Q: What does GGA-PBEsol give for CaCdAsI (Pmm2, No. 25) (ε_[001] = +2%, uniaxial)?
A: The calculated direct gap E_g,dir is 1.345 eV.

Task: estimate the HSE06@PBE result for a sheet of SnS2 (on the lattice of PtS2).
Answer: EA 4.80 eV

Q: What does PBE+D3(BJ) give for Ga2TeSe (P-6m2, No. 187) (ε_[11-20] = -1.6%, uniaxial)?
A: The atomic volume is 27.0 Å3/atom.

Q: What does PET-OMAD-S (machine-learned potential) give for Hf3Zr2TiN6 (C2/m) (+2.4% uniaxial strain along [001])?
A: The atomic volume is 11.3 Å3/atom.

Q: What does DFT-LDA give for FeOCl (P2/c) (+1% uniaxial strain along [100])?
A: The maximum site-projected spin moment is 3.775 Bohr magnetons.

Task: estimate the r2SCAN meta-GGA result for InGa3N2AsP (Cm, No. 8).
Answer: formation energy -0.28 eV atom⁻¹

Q: What does GGA-PBEsol give for MnFe2Pd4Ni5 (Pmmm)?
A: The net spin moment is 1.18 Bohr magnetons per atom.

Q: What does GGA-PBEsol give for InAl2Sb3 (P3m1)?
A: The lowest zone-centre optic mode frequency (negative when imaginary) is 39.14 cm^-1.

Task: estimate the GGA-PBEsol result for AlCu (P4/mmm, No. 123).
Answer: lowest zone-centre optic mode frequency (negative when imaginary) 227.1 cm^-1

Task: estimate the SevenNet-0 (machine-learned potential) result for HfTaV4N6 (P3m1, No. 156) (-2.4% equibiaxial strain in (10-10)).
Answer: atomic volume 9.5 Å3/atom

Task: estimate the DFT-LDA result for SnMgS2 (P4mm, No. 99).
Answer: calculated band gap 0.59 eV

Q: What does GGA-PBEsol give for PbZrO3 (P4mm)?
A: The m_h* (harmonic average over directions) is 0.565 m₀.

Task: estimate the HSE06 hybrid DFT result for B20 RuGe (remark: doubtful: the step to a band edge, which was taken from another method's bands, may not hold here).
Answer: calculated band gap 0.58 eV
In the lab, it shows a band gap of 0.15 eV (B20 cubic, ceramic, electrical resistivity).

Q: What does HSE06 hybrid DFT give for WMoSeSTe2 (P3m1, No. 156)?
A: The calculated direct gap E_g,dir is 1.308 eV.

Q: What does GFN1-xTB (tight binding) give for WMoSe4 (P-6m2) (+4.5% biaxial strain in the (0001) plane)?
A: The atomic volume is 20.9 Å3/atom.

Q: What does GGA-PBEsol give for Hf5AlSiC3 (R3m, No. 160)?
A: The calculated band gap is 0.00 eV.

Task: estimate the GGA-PBEsol result for Ni2Si (P-62m, No. 189).
Answer: formation energy -0.63 eV atom⁻¹
Measurements on Ni2Si (anti-PbCl2 type, low-temperature form, Pnma) find a formation enthalpy of -132 kJ/mol (298 K).

Task: estimate the optB88-vdW result for HfMoO5 (I4mm).
Answer: atomic volume 19.4 Å3/atom

Task: estimate the GGA-PBEsol result for SiGe (P-3m1).
Answer: bulk modulus 81 GPa

Q: What does MACE-MPA-0 (machine-learned potential) give for Nb5C6 (P63/mcm)?
A: The modulus of rigidity (Hill average) is 112.4 GPa, the Hill Young's modulus E_H is 294.5 GPa, the elastic stiffness constant C11 is 406.8 GPa, the elastic stiffness constant C12 is 185.1 GPa, the elastic stiffness constant C13 is 185.6 GPa and the elastic stiffness constant C33 is 402.1 GPa.

Task: estimate the WC result for a free-standing 2D crystal of CrSBr (uniaxial strain ε_yy = +1.2%, y in-plane and ⊥ shortest lattice vector).
Answer: EA 5.52 eV

Q: What does GGA-PBEsol give for AgNaBr2 (R-3m, No. 166) (in the AgNaCl2 lattice)?
A: The calculated band gap is 2.30 eV.

Q: What does DFT-LDA give for InTaCSn (P3m1) (at 0.5 GPa)?
A: The electronic density of states near the Fermi level (within about 0.2 eV) is 0.458 states/eV per atom and the average v_F is 3.684 10⁵ m/s.

Q: What does PET-OMat-S+D3(BJ) (machine-learned potential) give for Sc6InAlN8 (Pmmm, No. 47)?
A: The atomic volume is 11.1 Å3/atom.